[hybrid DFT (HSE06)] magnesium calcium chloride MgCaCl4, 2D slab: calculated band gap Eg = 6.9 eV
[HSE06@PBE] beta-Li2SO4 (P21/c), -3% uniaxial strain along [010]: calculated band gap Eg = 8.0 eV
[GFN1-xTB (tight binding)] tungsten molybdenum selenide WMoSe4 (P-6m2), +2.25% biaxial strain in the (0001) plane, other dimensions held: calculated band gap Eg = 0.8 eV [expt.: Mo0.5W0.5Se2 (monolayer, P63/mmc): optical gap = 1.65 eV (monolayer, 12 K, photoluminescence)]
[DFT-LDA] SnGeO2 (P4mm): calculated band gap Eg = 0.7 eV
[HSEsol] indium aluminum nitride InAlN2 (P3m1), +2% biaxial strain in the (0001) plane, other dimensions held: calculated band gap Eg = 1.8 eV [expt.: Al0.5In0.5N (alloy, wurtzite, P63mc): optical gap = 2.56 eV (film, sputtered on sapphire, degenerate n-type 10^20-10^21 cm-3, Burstein-Moss shifted)]
[PBE0] Si3P4 (P6_3/m), at 1.5 GPa: calculated band gap Eg = 1.3 eV
[r2SCAN+rVV10] Cr2PBr2I (Pmm2), +4.5% shear strain between [100] and [001]: calculated band gap Eg = 0.0 eV
[r2SCAN+D3(BJ)] Ga2Al2As3Bi (Pm): calculated band gap Eg = 0.0 eV